As1 O3 Sc1 (R3m) by SevenNet-0+D3(BJ) (machine-learned potential) → elastic constant C44 22.78 GPa, Poisson's ratio (Hill average) 0.351, longitudinal speed of sound in a polycrystal 5.778 km/s, transverse speed of sound in a polycrystal 2.771 km/s, elastic Debye temperature 380.2 K
Cs1 F6 K1 Se1 (P312) by PET-MAD-S 1.6+D3(BJ) (machine-learned potential) → lowest optical phonon at the zone centre (negative if imaginary) -59.52 cm⁻¹
zinc-blende MgSe (F-43m), under biaxial strain of -0.75% in the (110) plane by PBE0 → calculated smallest direct gap 4.293 eV [experiment: unstrained MgSe (zinc blende, F-43m): band gap = 4.05 eV (300 K)]
Ir1 Nb1 (P4/mmm), under biaxial strain of +1.6% in the (110) plane by DFT (r2SCAN) → strain normal to the (110) plane -2.171 %
Cs2 F1 I3 V1 (Immm) by AM05 → formation energy -1.58 eV/atom
Cs2 I6 K1 La1 (R3) by GW (G0W0@r2SCAN) → calculated band gap 5.91 eV
Cu1 Sn1 Ta1 (P63/mmc) by DFT (PBEsol) → density of states within about 0.2 eV of the Fermi level 0.807 states/eV per atom, shear modulus (Hill average) 27.23 GPa, Young's modulus (Hill average) 77.37 GPa, Drude plasma energy (mean over directions) 3.887 eV, Drude plasma energy (in the basal plane) 3.450 eV, Drude plasma energy (along c) 4.639 eV
Ba4Sn3O10 (I4/mmm) by MACE-MPA-0 (machine-learned potential) → lowest optical phonon at the zone centre (negative if imaginary) 54.81 cm⁻¹
Bi4 Ca1 Mg5 (P-3m1) by PET-OMAD-S (machine-learned potential) → volume 28.5 Å³/atom
Cd4HgSe2Te3 (R3m) by EV93 → electron effective mass 0.07 m_e
Al5 Rh4 Ru1 (P4/mmm) by hybrid DFT (HSE06) → lowest optical phonon at the zone centre (negative if imaginary) 80.73 cm⁻¹
Sr1 Te1 (P63/mmc), +2.4% uniaxial deformation along [11-20], cell otherwise fixed by hybrid DFT (HSE06) → calculated smallest direct gap 2.954 eV [experiment: unstrained Sr1 Te1 (Fm-3m): smallest direct gap = 3.6 eV (optical spectroscopy)]
H5 Ir1 Sr2 (I4mm) by DFT (r2SCAN) → calculated smallest direct gap 0.818 eV
C4 Si3 W1 (Amm2), under biaxial strain of -1.5% in the (001) plane by DFT (r2SCAN) → density of states within about 0.2 eV of the Fermi level 0.227 states/eV per atom, energy relative to the unstrained cell 5.858 meV/atom, mean in-plane stress, positive in tension -5.838 GPa
I4 Pb1 Rb2 (C2/m) by DFT (PBEsol) → formation energy -1.29 eV/atom
Al3 Ga1 N4 (Amm2), +2% uniaxial deformation along [100], cell otherwise fixed by DD-RSH-CAM → calculated band gap 5.18 eV [experiment: Al0.75Ga0.25N (alloy, wurtzite, P63mc): band gap = 5.25 eV (film, 300 K, deep-UV photoluminescence)]